Relaxed structures from a DFT study of interstitial W in BaTiO3 (P4mm)

They can include metastable forms and reference structures, such as a clean host or a free molecule. Learned potentials proposed many of the starting structures, and made any amorphous part.

A periodic cell (Ba12O36Ti12W, net moment 2 μB), relaxed in DD-RSH-CAM with forces of up to 0.16 eV/Å left:
61
Lattice="-3.972 -7.944 -4.1134 3.972 -7.944 4.1134 -7.944 3.972 4.1134" pbc="T T T"
Ti -5.901 -5.97 -2.238
O -5.907 -7.897 -2.063
O -3.863 -9.829 -2.029
O -3.943 -5.952 -2.028
O -2.014 -3.95 -1.984
Ba -7.983 -3.973 -0.613
Ba -3.932 -11.84 -0.088
Ba -3.973 -3.925 -0.059
O -5.945 -9.84 0.041
Ba -3.868 -7.922 -0.048
O -1.903 -13.866 0.085
O -5.913 -5.964 0.071
O -9.886 -5.874 0.078
O -1.914 -1.995 0.136
O -1.918 -9.842 0.199
O -1.961 -5.908 0.226
Ba 0.029 -7.889 0.629
Ti -5.991 -9.865 1.834
Ti -5.88 -5.984 1.861
Ti -9.958 -5.94 1.895
Ti -9.978 -1.875 1.879
Ti -2.026 -1.945 1.939
O -1.943 -11.923 2.034
O -7.883 -9.861 2.038
O -4 -9.871 2.02
Ti -2.015 -5.853 2.017
O -3.869 -1.945 2.046
O -5.958 0.107 2.036
Ti -1.956 -9.894 2.06
O -5.959 -7.893 2.055
O -9.845 -7.759 2.075
O -3.943 -5.959 2.109
O -7.86 -5.757 2.074
O -5.814 -4.055 2.052
O -9.742 -3.876 2.107
O -1.95 -3.918 2.146
Ti -7.738 -3.762 2.082
W -5.965 -1.979 2.053
O -8.044 -1.842 2.085
O 0.021 -9.919 2.17
O 2.044 -8.011 2.18
O -1.971 -7.899 2.178
O 0.024 -5.874 2.199
Ba -3.961 -7.953 4.034
Ba -3.979 0.053 4.029
O -2.014 -9.94 4.068
Ba 0.007 -7.93 4.142
Ba -7.94 -7.813 4.062
Ba -3.998 -3.929 4.093
O -5.934 -1.936 4.12
Ba -7.926 -0.003 4.108
O -5.981 -9.867 4.213
O -2.024 -5.912 4.196
O -5.934 -5.945 4.308
Ti -2.029 -5.999 5.989
Ti -5.881 -5.951 6.105
O 0.042 -5.958 6.102
O -2.017 -3.895 6.094
O -3.944 -5.961 6.22
Ti -5.898 -1.915 6.167
Ba -3.94 -3.946 8.139

A periodic cell (Ba12O36Ti12W, charge +2, atomic moments summing to 3.6 μB), relaxed in r2SCAN with forces of up to 0.17 eV/Å left:
61
Lattice="-3.972 -7.944 -4.1134 3.972 -7.944 4.1134 -7.944 3.972 4.1134" pbc="T T T"
Ti -5.932 -5.955 -2.24
O -3.904 -9.873 -2.051
O -5.897 -7.89 -2.068
O -3.931 -5.933 -2.041
O -1.965 -3.95 -2.003
Ba -7.945 -3.947 -0.591
Ba -3.947 -11.86 -0.08
Ba -3.893 -7.901 -0.058
O -1.911 -13.851 0.023
O -5.946 -9.843 0.017
Ba -7.892 -7.847 -0.05
O -9.89 -5.903 0.046
Ba -3.972 -3.928 -0.044
Ba -0.012 -3.949 0.007
O -1.93 -9.86 0.124
O -5.924 -5.921 0.09
O -5.989 -1.996 0.119
O -1.938 -1.96 0.077
O -1.97 -5.92 0.161
Ba 0.028 -7.886 0.596
Ti -5.969 -9.879 1.85
Ti -9.979 -5.977 1.908
Ti -5.835 -6.012 1.928
Ti -10.009 -1.854 1.921
O -1.925 -11.904 2.02
O -3.975 -9.857 2.011
Ti -1.967 -9.89 1.978
O -7.897 -9.849 2.045
Ti -1.976 -5.855 2.019
Ti -1.98 -1.93 1.954
O -9.866 -7.86 2.058
O -5.951 -7.891 2.063
O 2.067 -7.903 2.147
O -3.964 -5.928 2.107
O -7.911 -5.815 2.095
O -5.919 -3.967 2.113
O -9.789 -3.927 2.101
Ti -7.86 -3.887 2.073
O -1.973 -3.913 2.111
O -7.964 -1.947 2.143
W -5.895 -1.906 2.096
O -3.923 -1.915 2.066
O -5.938 0.055 2.064
O 0.019 -9.918 2.163
O -1.988 -7.922 2.166
O 0.027 -5.864 2.155
Ba -7.895 -11.878 4.056
Ba -3.956 -7.943 4.057
Ba 0.019 -7.912 4.117
Ba -7.916 -7.84 4.073
Ba -3.962 -3.952 4.111
O -5.924 -1.936 4.147
O -5.94 -9.885 4.21
O -2.006 -5.922 4.168
O -5.943 -5.917 4.266
Ti -2.023 -5.952 6.027
O 0.052 -5.962 6.09
Ti -5.893 -5.933 6.13
O -2.015 -3.909 6.088
Ti -5.874 -1.916 6.142
O -3.944 -5.954 6.204
